First-principles data

1. WAlB3 (space group Cm), on the lattice of CrAlB3: DFT-PBE electronic DOS in a window of about ±0.2 eV centered on the Fermi energy 0.094 states/eV per atom
2. Si8C5Ge3 (space group Cm), +2.4% uniaxial strain along [001]: DFT-r2SCAN longest Ge–X distance (X = first-shell neighbor) 2.361 Å, average lateral strain -0.688 %
3. Fe4N (space group Pm-3m): PET-OMat-S (machine-learned potential) mean atomic volume 10.8 Å³/atom [experiment: Fe4N (P-43m): volume = 10.89 Å³/atom (diffraction)]
4. Pb2ZrTiO6 (space group P4mm): DFT-PBEsol theoretical band gap 1.77 eV
5. In2GaBAs4 (space group I-4), -1% biaxial strain in the (100) plane: DFT-PBEsol lattice constant c 10.94 Å, D_calc 5.723 g/cc, mean nearest-neighbour distance 2.272 Å, minimum first-shell distance around As 2.096 Å, longest As–X distance (X = first-shell neighbor) 2.097 Å, strain perpendicular to the (100) plane 0.948 %
6. InAlN2 (space group Pna21): PET-OMAD-S (machine-learned potential) mean atomic volume 12.7 Å³/atom
7. Ta₃S₂ (space group Aem2, no. 39), biaxially strained by +3% in the (100) plane: DFT-PBE longest S–X distance (X = first-shell neighbor) 2.544 Å, strain perpendicular to the (100) plane -1.341 %
8. 1T-RhTe2 (space group P-3m1), -2.4% biaxial strain in the (0001) plane: PET-MAD-S 1.6 (machine-learned potential) (remark: without LO-TO splitting) ω_max(Γ) 181 cm^-1